DFT results

Crystal; Symmetry; System; Functional; Remark; Calculated band gap [eV]; measured
Bi2Mg10Te7; C2; -; HSE06; -; 2.2; -
ZnSnS; P3; -; r2SCAN+rVV10; -; 0.0; -
SnAl₂CdAs₄; Pmn2₁; -; HSE06; -; 1.5; -
Al₂MnO₅; C2/c; -; HSE06; -; 3.2; -
columbite magnesium metaniobate; -; -; HSE06; -; 5.2; optical gap 4.2 eV (single crystal, 15 K, optical absorption edge)
MnV₆Ta₃Si₂; P3m1; -; r2SCAN; -; 0.0; -
Al₄SiC₄; Pnma; -; r2SCAN; -; 1.6; Al4SiC4 (hexagonal wurtzite-type Al4SiC4, P63mc): band gap 2.5 eV (phase modulated spectroscopic ellipsometry)
Fe₄Ag₂S₇; P2₁; -; HSE06; -; 1.2; -
silicon(IV) oxide (SiO₂); C2/m; -; HSE06; -; 7.6; SiO2 (phase not stated): band gap 9.0 eV (indirect)
Pb2HfReO6; C2/m; -; HSE06; -; 1.6; -
MoSiC₂; R3m; -; HSE06; -; 0.5; -
NiLa₄Sb₅; P4/nmm; -; r2SCAN+rVV10; -; 0.0; -
Tb3Cr3Te4; Pm; -; r2SCAN; 4f levels left out; 0.0; -
ScYSrO₄; P6̄2m; -; r2SCAN; -; 3.9; -
Re₂CuLaO₆; R32; -; HSE06; -; 2.5; -
BiPt₂KFr₃Sb₃; Pmn2₁; -; G0W0 with spin-orbit coupling; -; 1.1; -
TiAlSe₃; Pnma; -; r2SCAN+rVV10; -; 0.0; -
SnCu₃O₅; P1; -; HSE06+D3; -; 3.1; -
Ga₂InMnTi₄; Pmmm; -; r2SCAN; -; 0.0; -
CdBi₂O₂F₄; I4mm; -; HSE06; -; 2.9; -
delta-elemental chromium; -; -; r2SCAN; -; 0.0; Cr (phase not stated): band gap 0 eV (metallic, no gap)
GdIn3O6; Ia-3; -; r2SCAN; -; 1.9; -
WSnTiO₇; R3̄m; -; r2SCAN+rVV10; -; 2.4; -
CaCSbF; C2/m; -; r2SCAN; -; 0.7; -
NiMnO3; Pnna; -; r2SCAN+U; -; 2.0; NiMnO3 (rhombohedral, R-3): band gap 2.2 eV (nanostructure, UV-visible absorption)
krypton(II) fluoride (KrF₂); P2₁2₁2₁; -; HSE06; -; 5.2; -
GaAsSe; Pm; -; HSE06; -; 1.6; -
Ti2TaVN6; Ibca; no spin; r2SCAN; -; 0.3; -
CoW₂TiB₃; Cmcm; -; r2SCAN; -; 0.0; -
BiBa₃As; Pnma; -; evGW0; -; 1.4; -
In5C3; P-1; -; r2SCAN; -; 0.0; -
AlLaSr; I4/mmm; -; r2SCAN; -; 0.0; -